AgPt₂Ga (I4/mmm) by MS2 -> calculated band gap Eg 0.00 eV
N (C2/c), at a pressure of 2 GPa by HSE06+D3(BJ) -> calculated band gap Eg 9.12 eV [measured: N2 (Pa-3): optical gap = 8.5 eV (film, 6 K, VUV absorption)]
HfZr₃Zn₄ (Im3̄m) by HSE -> calculated band gap Eg 0.00 eV
YScN₂ (Pmmn), biaxially strained by +0.75% in the (001) plane by GGA-PBEsol -> calculated band gap Eg 0.00 eV
In3GaP3As (Amm2) by HISS+SOC -> calculated band gap Eg 1.60 eV
Cd₅S₃Se₂ (I4̄m2), +2% uniaxial strain parallel to [001] by HSE -> calculated band gap Eg 1.69 eV
Ba₃Au₂Hg₂As₄ (P3̄m1) by HSE -> calculated band gap Eg 0.00 eV
paratellurite (TeO₂), +2.4% uniaxial strain parallel to [100] by GGA-PBEsol -> calculated band gap Eg 2.84 eV [measured: unstrained TeO2 (P41212): optical gap = 3.5 eV]
In₃GaAs₄ (Pmm2) by r²SCAN -> calculated band gap Eg 0.17 eV [measured: In0.75Ga0.25As (alloy, F-43m): band gap = 0.57 eV (12 K, band-to-band photoluminescence peak)]
Na₄Cl₃Br (Pm3̄m) by DD-r²SCANH -> calculated band gap Eg 8.40 eV
NbFeSb (F-43m), -2% biaxial strain in the (001) plane by LDA -> calculated band gap Eg 0.44 eV [measured: unstrained NbFeSb (F-43m): band gap = 0.51 eV (at an unstated temperature, from high-temperature transport measurements)]
alpha-quartz SiO₂ (P3₂21), +2.25% shear deformation between [11̄00] and [0001] by r²SCAN+D3(BJ) -> calculated band gap Eg 6.66 eV [measured: unstrained SiO2 (quartz, P3121): band gap = 9.0 eV (approximate)]
YTiS (P4/nmm) by LDA -> calculated band gap Eg 0.00 eV
RbKCa2P2 (P4mm) by GW (G0W0@HSE06) -> calculated band gap Eg 2.77 eV
CoAl₂ (I4/mmm), with the lattice vectors of RuAl₂ by r²SCAN -> calculated band gap Eg 0.00 eV
Ag2PbS3 (Cmc21) by TPSSh (remark: doubtful) -> calculated band gap Eg 0.17 eV
Al₂SeSH₂ (P1) by HSE06+D3(BJ) (remark: doubtful: the cell isn't fully relaxed) -> calculated band gap Eg 2.65 eV
Na₂CaSnSTe₃ (Cm), biaxially strained by +3% in the (100) plane by rSCAN -> calculated band gap Eg 1.20 eV
Sc₃In₂N₅ (I4/mmm) by MGGAC -> calculated band gap Eg 1.11 eV
ScZr₂N₃ (P3̄m1), with the lattice vectors of YZr₂N₃ by HSE -> calculated band gap Eg 0.00 eV
In₂NAs (P3m1), +3% biaxial strain in (101̄0), no Poisson relaxation by GGA-PBEsol -> calculated band gap Eg 0.00 eV
Ga₄N₂PAs (Pmm2) by TM (remark: doubtful: the cell isn't fully relaxed) -> calculated band gap Eg 0.00 eV
MgCd2ZnSe4 (R3m), on the lattice of MgCd2ZnS4 by M06-2X -> calculated band gap Eg 4.91 eV
wurtzite InAs, +1.6% uniaxial strain parallel to [0001] by SCAN0 -> calculated band gap Eg 1.19 eV [measured: InAs (wurtzite, P63mc): band gap = 0.48 eV (nanostructure, 10 K, polarized photocurrent spectroscopy)]
BAl₂P₃ (Immm) by HSE -> calculated band gap Eg 0.00 eV
Ba5Te3SSe (Cm), +1.8% shear strain between [001] and [010] by HSE -> calculated band gap Eg 2.34 eV
TaMoPt6 (P-6m2) by LDA (VWN) -> calculated band gap Eg 0.00 eV
Li₂SiSSe₂ (Imm2), with the lattice vectors of Li₂GeSSe₂ by LC-ωPBE -> calculated band gap Eg 6.27 eV
Hf₄Au₄InGa₃ (P4̄3m), at a pressure of 1 GPa by HSE -> calculated band gap Eg 0.75 eV
CsRbLiInH₆ (P3m1), biaxially strained by +1.6% in the (0001) plane by r²SCAN -> calculated band gap Eg 2.05 eV
Sc₂MnCo₂Sn (P3̄m1) by GGA-PBEsol -> calculated band gap Eg 0.00 eV
B2AsN (P-4m2), at 8 GPa by HSE -> calculated band gap Eg 0.86 eV